Formula & Symmetry & System & Theory & Result & expt. \\
\hline
ilmenite NbNaO3 & - & - & HSE06 & calculated smallest direct band-gap energy Eg,dir 5.66 eV; calculated band gap with SOC 5.66 eV & NbNaO3 (Pbcm): smallest direct gap 4.45 eV (295 K, spectroscopic ellipsometry); NbNaO3 (perovskite, Pbcm): band gap 3.3 eV \\
SnIn3Au4 & Pmm2 & (001) slab & r2SCAN+rVV10 & surface formation energy 0.84 J/m^2 & - \\
ordered Ag2Te0.5Se2.5 & Pm & - & r2SCAN+rVV10 & bulk elastic modulus 58 GPa & - \\
La3MgO & Pm-3m & - & r2SCAN+rVV10 & hyperbolic window width ΔE 0.00 eV; C*ab 6; CIELAB L* 85.6; CIE a* -2; color coordinate b* 5; minimum principal-axis plasma energy ħω_p,min 4.47 eV & - \\
antiperovskite PbSr3O & - & (110) slab & r2SCAN & work function Φ 1.82 eV & - \\
La3Ir2Zn3 & Cmcm & - & r2SCAN & modulus of elasticity in shear 20 GPa; Young's modulus (Y) 56 GPa & - \\
ZnBa2S3 & Pnma & - & r2SCAN & κ_lat along the a axis at 300 K from the phonon Boltzmann equation in r2SCAN 1.86 W/mK; r2SCAN lattice thermal conductivity κL in the b direction at 300 K from the phonon Boltzmann equation 2.14 W/mK; κL,c(300 K) from DFT (r2SCAN) + phonon BTE 1.55 W/mK; r2SCAN BTE mean free path Λ50 at 50% thermal conductivity accumulation at 300 K 28.6 nm; isotropic average of the lattice thermal conductivity tensor at 300 K without isotopic disorder (phonon Boltzmann equation, r2SCAN meta-GGA) 1.86 W/mK; relative weight of four-phonon processes in the scattering of heat-conducting phonons at 300 K (r2SCAN Boltzmann transport) 4.5 % & - \\
Al2Zn3S6 & C2 & temperature: 300 & r2SCAN & κL,c(300 K) from DFT (r2SCAN) + phonon BTE 11.42 W/mK & - \\